Compound & Symmetry & Case & Method & Average volume per atom [A^3/atom] & lab value \\
\hline
tetragonal silicon(IV) sulfide & - & +2.25% uniaxial strain along [110] & GGA-PBEsol & 21.9 & unstrained SiS2 (I-42d): volume 21.34 Å³/atom (diffraction) \\
AlGaSSe2 & Cc & - & GGA-PBEsol & 27.0 & - \\
scandium zirconium magnesium nitride (ScZr2MgN) & P4/mmm & +1.6% biaxial strain in the (001) plane & HSE & 18.6 & - \\
intermetallic Ba2CuZn & R3m & at 4.5 GPa & GGA-PBEsol & 26.2 & - \\
Ag2P2O7 & C2/m & - & N12 & 12.8 & - \\
SnPt2Se6 & P-3m1 & at 8 GPa & r²SCAN+D3(BJ) & 19.7 & - \\
TaCr2Mn & F-43m & -1.2% biaxial strain in the (111) plane & GGA-PBEsol & 12.4 & - \\
V3Ru & Pm-3n & - & mBEEF & 13.2 & - \\
Zn2Cd3SeS4 & Cm & - & GGA-PBEsol & 23.0 & - \\
Ti3Se5Te & P3m1 & - & r²SCAN+D3(BJ) & 22.7 & - \\
tetragonal potassium metaniobate & - & - & PET-OMat-S (machine-learned potential) & 13.7 & volume 12.98 Å³/atom (diffraction) \\
yttrium indium nitride (Y3InN) & Pm-3m & +2.25% biaxial strain in the (001) plane & HSE & 22.9 & - \\
lead zinc tin telluride (Pb3ZnSn2Te6) & Amm2 & - & rev-vdW-DF2 & 33.9 & - \\
InAl3As2Sb2 & R3m & at 6 GPa & LDA & 24.5 & - \\
zirconium tungsten molybdenum carbide (ZrW2Mo2C5) & P3m1 & - & GGA-PBEsol & 10.7 & - \\
TiSiC2 & P3m1 & at 6 GPa & GGA-PBEsol & 11.1 & - \\
L12 Pt3Pb & - & - & PET-OMat-S (machine-learned potential) & 17.6 & volume 16.71 Å³/atom (diffraction) \\
CsNO2 & Imm2 & - & GGA-PBEsol & 24.9 & - \\
Hf4Ge4Se3S & I4mm & - & r²SCAN & 18.5 & - \\
intermetallic Ti6PtGa & Pm-3 & - & GGA-PBEsol & 15.6 & - \\
scandium zirconium nitride (ScZrN2) & C2/m & - & r²SCAN & 11.7 & - \\
intermetallic MnFeCo2Ni6 & Pm & - & MEAM (force field) & 11.2 & - \\
CaAuAgIn & F-43m & - & HSE & 21.7 & - \\
intermetallic AuZnIn2 & P6_3/mmc & - & PET-OMAD-S (machine-learned potential) & 21.6 & - \\